Simulation summary

Within PBEsol, Si substituting for As (next to 2 Al and 2 In) in AlIn<sub>4</sub>PAs<sub>4</sub> (space group I-4m2) (1 in 12) (remark: doubtful: it relaxed to a cell whose proportions differ from the given one's by over 8%) is found to have a substitution energy of 1.70 eV.

Si substituting for Al in SrPt3Al2 (space group P6/mmm) (16.7% Si) was studied in r2SCAN, where its density of states within about 0.4 eV of the Fermi level equals 0.285 states/eV per atom.

the cubic Zr<sub>2</sub>C (001) surface (4.7 Å film) was studied in r2SCAN, where its electron affinity equals 3.44 eV.

Na substituting for Ta in 1T-TaS<sub>2</sub> (11.1% Na) was studied in rVV10, where its density of states within about 0.4 eV of the Fermi level equals 0.380 states/eV per atom.

Within PBEsol, In substituting for Ga in wurtzite GaAs (1 in 18) is found to have a calculated widest gap near the Fermi level of 0.342 eV and a calculated gap between filled and empty levels of 0.342 eV. When undoped GaAs (zincblende, F-43m) is measured, the band gap is 1.42 eV (300 K, spectroscopic ellipsometry).

Within HSE06+D3(BJ), Sn<sub>3</sub>Ti<sub>2</sub>SSe<sub>9</sub> (space group P1) is found to have a density of states within about 0.4 eV of the Fermi level of 0.205 states/eV per atom.

Within WC, L12 Pt3Ag (space group Pm-3m) is found to have a density of states within about 0.4 eV of the Fermi level of 0.911 states/eV per atom.

Within r2SCAN, SrBaSH<sub>2</sub> (space group C2/m) is found to have a calculated band gap of 2.27 eV.

Hf3Zr3FeSe2 (space group P31m) was studied in PET-OMat-S (machine-learned potential), where its volume equals 19.2 Å³/atom.

Within r2SCAN, Ni substituting for Pt in PtAs (space group P-3m1) (1 in 18) is found to have a substitution energy of 0.74 eV.

Within B1WC, Sn<sub>2</sub>Cs<sub>4</sub>Br<sub>3</sub>ClI<sub>4</sub> (space group C2/m) is found to have a calculated band gap of 1.96 eV.

K3NbO2S2 (space group Fmm2) was studied in rMS-RPBEl, where its volume equals 30.3 Å³/atom.

Within OFR2, Pb substituting for Ge in ScGe (space group Pnma) (12.5% Pb) is found to have a density of states within about 0.4 eV of the Fermi level of 0.508 states/eV per atom.

Within r2SCAN, Ag<sub>5</sub>Au<sub>5</sub>Ba<sub>2</sub> (space group Pmmm) is found to have a density of states within about 0.4 eV of the Fermi level of 0.384 states/eV per atom.

Within r²SCAN+D4, Sb substituting for Te (site 3 of 5) in a sheet of Ga<sub>4</sub>In<sub>2</sub>Te<sub>5</sub>Se (1 in 15) (remark: doubtful) is found to have a substitution energy of 1.62 eV.

Within LDA, a slab model of the (001) surface of Al<sub>2</sub>CoY (about 14 Å thick, with Ga for the outermost Al) is found to have a calculated band gap of 0.00 eV.

Within r2SCAN, a neutral Cu monovacancy in L12 Cu<sub>3</sub>Pt (32-atom cell) is found to have a density of states within about 0.4 eV of the Fermi level of 0.473 states/eV per atom.

A neutral Te vacancy (site 2 of 2) in Y8SiBi3Te4 (space group R-3m) (32-atom cell, from the pure elements) was studied in WC (remark: doubtful: it includes the strain energy of another functional's geometry), where its formation energy equals 4.17 eV.

Within PBEsol, the LiCl (101) surface (space group P4<sub>2</sub>/mnm) (10.1 Å film) is found to have a surface energy of 0.25 J/m2.

A neutral P monovacancy in Ba<sub>2</sub>Ca<sub>2</sub>PBiO (space group I4mm) (35-atom cell, from the pure elements) was studied in AM05 (remark: doubtful: it includes the strain energy of another functional's geometry), where its formation energy equals 4.10 eV.

Ga<sub>3</sub>Cu<sub>3</sub>TiHf<sub>2</sub> (space group Amm2) was studied in HSE06, where its volume equals 15.6 Å³/atom.

Within BLYP, the TaZrC<sub>2</sub> (010) surface (space group Pmmn) (9.1 Å film) is found to have a work function of 3.23 eV.

Ni<sub>4</sub>Ir<sub>4</sub>ZrHf<sub>3</sub> (space group Cm) was studied in HSE06, where its calculated band gap equals 0.00 eV.

Within HSE06, Rh<sub>4</sub>CoFe<sub>3</sub>As<sub>8</sub> (space group Cm) (remark: doubtful: it includes the strain energy of another functional's geometry) is found to have an energy of mixing from CoRhAs2 and FeRhAs2 in the Pmn21 structure of -10.59 meV/atom.